Computed values

DFT-PBE predicts that Zr6Mn8Ni8Ge7 in Fm-3m has a maximum site-projected spin moment of 0.720 μB.
MACE-MPA-0 (machine-learned potential) predicts that PbHgS2 in R-3m (remark: without LO-TO splitting) has a highest Γ-point phonon frequency of 221 cm-1.
DFT-PBEsol predicts that GeSi3O8 in #71 (+1.5% biaxial strain parallel to (001)) has a maximum distance from Si to its first-shell neighbors of 1.860 angstrom and an out-of-plane strain ε_⊥ for the (001) orientation of -0.435 %.
DFT-PBE predicts that Sn4S3SeTe4 in #156 (remark: doubtful: the average over energy may be far from the value at the Fermi level itself, and can even change the other way) has a near-Fermi-level density of states (DOS, window half-width ≈ 0.4 eV) of 0.385 states/eV per atom.
DFT-PBEsol gives MoAl2 in #139 (remark: doubtful: the cell is unstable against strain in DFT) an elastic stiffness coefficient c11 of 117.5 GPa, an elastic stiffness coefficient c12 of 209.8 GPa, an elastic stiffness coefficient c13 of 114.8 GPa, an elastic stiffness coefficient c33 of 215.6 GPa and an elastic stiffness coefficient c44 of 82.81 GPa.
DFT (LDA) predicts that PbSnSSe in #38 (uniaxial strain ε = -1% along [100]) has an electron band mass of 0.20 m_0.
PBE+D3(BJ) predicts that LiBiO2 in P4mm has an electron band mass of 0.50 m_0.
PBE+U predicts that GdNi4Cd2 in #140 has a formation energy from the elements of -0.1 eV/atom.
DFT-PBEsol gives CdZn5S6 in R3m a lattice parameter along the a axis of 3.833 angstrom, a lattice parameter c of 56.84 angstrom, a theoretical density of 4.350 g/cc, a ⟨d_NN⟩ of 2.332 angstrom, a min. Cd–1NN distance of 2.466 angstrom and a maximum distance from Cd to its first-shell neighbors of 2.507 angstrom.
DFT-r2SCAN gives cubic SnTe (P = 2 GPa) an atomic volume of 31 A^3/atom. Experiment gives SnTe (Fm-3m) at ambient pressure a volume of 31.11 Å³/atom (diffraction).
DFT-r2SCAN gives rutile SnO2 in P42/mnm (remark: doubtful: it includes the strain energy of another functional's geometry) a relative total energy (P6222 phase taken as zero) of -496.6 meV per atom.
DFT (LDA) gives Na3As in #194 (at the lattice parameters of Na3Sb) (remark: without LO-TO splitting) a highest Γ-point phonon frequency of 176 cm-1.
PBE+U predicts that CaEuAl8 in Cmmm has a maximum site-projected spin moment of 6.848 μB.
CHGNet 0.3.0 (machine-learned potential) predicts that SnGeSi2O8 in #71 (uniaxial strain ε = -1% along [100]) has an E_strain of 0.960 meV per atom and a σ (uniaxial, tension positive) of -3.279 GPa.
RPBE+D3 predicts that Si2CGe in R3m has a near-Fermi-level density of states (DOS, window half-width ≈ 0.2 eV) of 0.214 states/eV per atom and an average electron speed at the Fermi level of 6.064 10⁵ m/s.
HSE06@PBE gives Ga4AlAs5 in #44 (under uniaxial strain of -2.25% in the [100] direction, other dimensions fixed) a computed minimum direct energy gap of 1.530 eV. Experiment gives Al0.2Ga0.8As (alloy, F-43m) a band gap of 1.76 eV (film, low temperature, -400 mV bias, photocurrent onset).
DFT (LDA) predicts that Ga2S2Se in P-3m1 (at 4 GPa) has a near-Fermi-level density of states (DOS, window half-width ≈ 0.2 eV) of 0.451 states/eV per atom.
SevenNet-l3i5 (machine-learned potential) predicts that orthorhombic CaTiO3 in Pnma (+2% biaxial strain in the (001) plane, other dimensions held) has an E_strain of 10.92 meV per atom and a mean in-plane stress σ_∥ (positive = tensile) of 7.339 GPa.
DFT-PBE predicts that Ag2CuSn in Pmn21 has a near-Fermi-level density of states (DOS, window half-width ≈ 0.2 eV) of 0.273 states/eV per atom.
DFT-r2SCAN gives Mn3PtRu2Sb3 in #156 (remark: doubtful: it includes the strain energy of another functional's geometry) a formation energy from the elements of -0.3 eV/atom.
DFT-PBEsol predicts that cubic AlP has an atomic volume of 20 A^3/atom.
PET-OMAD-S (machine-learned potential) predicts that HfZrC2 in R-3m (+3.38% shear strain between [1-100] and [11-20]) has an E_strain of 6.586 meV per atom and a shear stress of 5.147 GPa.
DFT-PBE gives Cr2HfCN2 in I4/mmm (on the lattice of Ti2HfCN2) a near-Fermi-level density of states (DOS, window half-width ≈ 0.2 eV) of 0.521 states/eV per atom, a spin polarization near E_F of 66.13 % and a maximum site-projected spin moment of 2.657 μB.
DFT-PBEsol predicts that Li2PbTa2O7 in I4/mmm has a theoretical density of 8.106 g/cc, a ⟨d_NN⟩ of 2.038 angstrom, a lattice parameter along the a axis of 3.960 angstrom, a lattice parameter c of 18.16 angstrom and an avg. NN distance at the Pb site (12 neighbors) of 2.785 angstrom.